## cubic Zr₂LaKO₆ [Fm3̄m, cubic]
r2SCAN results
G_VRH: 93.44 GPa
VRH Young's modulus: 237.3 GPa
elastic tensor component C11: 348.1 GPa
elastic tensor component C12: 83.99 GPa
elastic tensor component C44: 73.91 GPa

## tetragonal HgMg₂SeTe₂ [I4̄m2, tetragonal], at the lattice parameters of Cd₂HgSeTe₂
PBEsol results
G_VRH: 13.97 GPa
VRH Young's modulus: 37.04 GPa
elastic tensor component C11: 59.87 GPa
elastic tensor component C12: 20.03 GPa
elastic tensor component C13: 29.43 GPa

## cubic GaCaLi₃Te₄ [P4̄3m, cubic]
PET-OMAD-S (machine-learned potential) results
G_VRH: 15.96 GPa
VRH Young's modulus: 41.29 GPa
elastic tensor component C11: 53.58 GPa
elastic tensor component C12: 23.20 GPa
elastic tensor component C44: 16.50 GPa

## wurtzite mercury(II) selenide, at the lattice parameters of CdSe
PET-OMAD-S (machine-learned potential) results
G_VRH: 11.15 GPa
VRH Young's modulus: 31.38 GPa
elastic tensor component C11: 71.08 GPa
elastic tensor component C12: 52.87 GPa
elastic tensor component C13: 42.74 GPa
elastic tensor component C33: 84.58 GPa
experiment: unstrained HgSe (F-43m): shear modulus 14.8 GPa (isotropic average of measured elastic constants)

## rhombohedral ScAlO₃ (scandium orthoaluminate) [R3m, rhombohedral]
vdW-DF2 results
G_VRH: 92.49 GPa
VRH Young's modulus: 235.6 GPa
elastic tensor component C11: 287.6 GPa
elastic tensor component C12: 125.2 GPa
elastic tensor component C13: 117.2 GPa
experiment: ScAlO3 (perovskite, Pnma): shear modulus 140 GPa (isotropic aggregate)

## fcc wolfram
GFN1-xTB (tight binding) results
remark: doubtful: the cell is unstable against strain in DFT
G_VRH: 35.39 GPa
VRH Young's modulus: 102.0 GPa
elastic tensor component C11: 295.8 GPa
elastic tensor component C12: 282.1 GPa
elastic tensor component C44: 87.94 GPa
experiment: W (Im-3m): Young's modulus 405 GPa (wire); W (bcc, Im-3m): shear modulus 160.6 GPa

## monoclinic Zn₅CuO₆ [Cm, monoclinic]
MACE-MPA-0 (machine-learned potential) results
G_VRH: 33.63 GPa
VRH Young's modulus: 92.70 GPa

## w-aluminium nitride
PET-MAD-S 1.6 (machine-learned potential) results
G_VRH: 126.9 GPa
VRH Young's modulus: 312.2 GPa
elastic tensor component C11: 380.2 GPa
elastic tensor component C12: 118.2 GPa
elastic tensor component C13: 95.08 GPa
elastic tensor component C33: 360.8 GPa
experiment: shear modulus 131 GPa, Young's modulus 310 GPa (ceramic, 99.8% pure), C11 410.5 GPa (single crystal, 300 K), C12 148.5 GPa (single crystal, 300 K), C13 100 GPa (wurtzite, 300 K), C33 389 GPa (wurtzite, 298 K)

## Li5ZrNAs2 [P4/mmm]
MACE-MPA-0 (machine-learned potential) results
G_VRH: 40.80 GPa
VRH Young's modulus: 101.0 GPa
elastic tensor component C11: 112.0 GPa
elastic tensor component C12: 29.08 GPa
elastic tensor component C13: 30.44 GPa
elastic tensor component C33: 191.2 GPa

## tetragonal PdCoMn [I4mm, tetragonal]
MACE-MPA-0 (machine-learned potential) results
remark: doubtful: it relaxed to a cell whose proportions differ from the given one's by over 8%
G_VRH: 49.46 GPa
VRH Young's modulus: 131.7 GPa
elastic tensor component C11: 207.9 GPa
elastic tensor component C12: 52.83 GPa
elastic tensor component C13: 125.2 GPa
elastic tensor component C33: 149.3 GPa

## tetragonal Cu₂AgPd [P4/mmm, tetragonal]
PET-OMAD-S (machine-learned potential) results
G_VRH: 48.60 GPa
VRH Young's modulus: 131.5 GPa
elastic tensor component C11: 203.1 GPa
elastic tensor component C12: 115.5 GPa
elastic tensor component C13: 137.3 GPa
elastic tensor component C33: 162.1 GPa

## tetragonal Ga₂Co [P4/mmm, tetragonal]
PET-OMat-S (machine-learned potential) results
G_VRH: 52.73 GPa
VRH Young's modulus: 136.7 GPa
elastic tensor component C11: 175.7 GPa
elastic tensor component C12: 59.75 GPa
elastic tensor component C13: 81.87 GPa
elastic tensor component C33: 222.3 GPa